Computed values

the In2Pd3Ba(10-10) surface in #191 was studied in DFT (r2SCAN), where its work function equals 2.79 eV.

Within QSGW with the vertex, ZrGeTe4 in #36 is found to have a band gap by QSGW with the vertex of 0.82 eV and a least direct gap by QSGW with the vertex of 0.95 eV. Experiment gives it a band gap of 0.5 eV (photoresponse onset).

Within DFT (r2SCAN), AlLuB4 in #65 is found to have a surface energy of the lowest termination of the easiest face of 1.65 J/m² and a work function of the lowest termination of the easiest face of 3.78 eV.

PdBe7Sn8As16 in I-4 was studied in r2SCANh, where its largest atomic moment equals 0.11 μB and its magnetisation equals 0.01 T.

Zr3Ca5F22 in #18 was studied in hybrid DFT (HSE06), where its theoretical least direct gap equals 7.79 eV.

Within r2SCAN+rVV10, the Tl8Ba(001) surface in #139 is found to have a surface energy of 0.51 J/m2.

GaSiSe3 in #148 was studied in hybrid DFT (HSE06), where its theoretical band gap equals 1.59 eV.

Within DFT (r2SCAN), Nb5TiC4 in #12 is found to have a volume of 12.9 Å³/atom.

Zn12Ca in #139 (without spin polarization) was studied in DFT (r2SCAN), where its density equals 6.86 g/cm³, its cohesive energy equals 1.66 eV/atom and its states at Fermi level equals 0.234 per eV per atom.

Sr2Mg3Al in P63/mmc was studied in r2SCAN+rVV10, where its shear modulus equals 22 GPa and its Young's modulus equals 53 GPa.

Within DFT (r2SCAN), Ti5Si2C3 MAX phase is found to have a shear modulus of 142 GPa and a Young's modulus of 339 GPa.

The (111) surface of Hf2CuGa3 in Cm was studied in RPBE, where its adsorption energy of whole N2 in RPBE equals -0.48 eV.

eta-Ta2N3 was studied in DFT (r2SCAN), where its energy of formation equals -1.24 eV/atom.

Within DFT (r2SCAN), VHfAs in #62 is found to have a bulk modulus of 137 GPa.

CuLu2CsSe4 in #63 was studied in hybrid DFT (HSE06), where its theoretical band gap equals 1.88 eV.

strontium hydroxide iodide in #62 was studied in DFT (r2SCAN), where its energy of formation equals -2.04 eV/atom.

ferroelectric lithium metatantalate in #161 was studied in HSE06 (on a learned potential's structures, which DFT didn't relax again where its forces were small, with any size correction from that potential's own relaxations, and in HSE06's lattice), where its migration barrier for interstitial H along the easiest path, by HSE06 equals 0.552 eV.

the Bi3Pt2Sb(010) surface in #4 was studied in DFT (r2SCAN), where its surface energy equals 0.65 J/m2.

Within RPBE, stumpflite (PtSb) is found to have an adsorption energy of H by RPBE of -0.03 eV and an adsorption energy of H less that of OH by RPBE of -0.53 eV.

Within DFT (r2SCAN), the europium monosilicide(010) surface in #63 (remark: on (010), next to Eu and Si) is found to have an energy of N2's fragments side by side in r2SCAN of -1.53 eV.

Molybdenum at the tantalum position (Mo_Ta) in NbTaLi2O6 in #146 was studied in r2SCAN, against HSE06's band edges, where its defect's donor level, below the conduction-band bottom equals 1.44 eV, its defect's acceptor level, above the valence-band top equals 3.82 eV, its defect's deepest level, from the nearer band edge equals 1.44 eV, its peak of the defect's emission equals 2.65 eV and its defect's classical barrier to capture equals 1.75 eV.

Cu2LaSb2 in #63 was studied in r2SCAN+rVV10, where its volume equals 22.1 Å³/atom.

Within DFT (r2SCAN), sulvanite-type NbCu3Te4 (remark: another defect is cheaper) is found to have an energy of the cheapest swap of two unlike atoms of 2.89 eV.

Within RPBE, the Ru3Ba6O12Cl2(11-20) surface in #164 is found to have an adsorption energy of H by RPBE of -1.02 eV, an adsorption energy of CH3 by RPBE of 0.23 eV and an adsorption energy of H less that of CH3 by RPBE of -1.25 eV.